## zircon-type thulium orthovanadate
HSE06 results
remark: 4f levels left out
computed band gap E_g: 4.47 eV
experiment: band gap 3.7 eV (optical measurement)

## GeO3Tl2 (Pnma)
HSE06 results
computed band gap E_g: 3.31 eV

## Ba8O23Pd8 (P-1)
r2SCAN+U results
computed band gap E_g: 0.83 eV

## AgCuGaInSe4 (I-4)
r2SCAN+rVV10 results
computed band gap E_g: 0.30 eV

## BeZn2Si3As6 (C2)
HSE06 results
computed band gap E_g: 1.75 eV

## cesium stannate (Cmcm)
HSE06 results
computed band gap E_g: 4.22 eV

## Ag3CdO6TiTl (P-6c2)
HSE06 results
computed band gap E_g: 1.98 eV

## BGeLi3O5 (Pna21)
B3LYP results
computed band gap E_g: 6.92 eV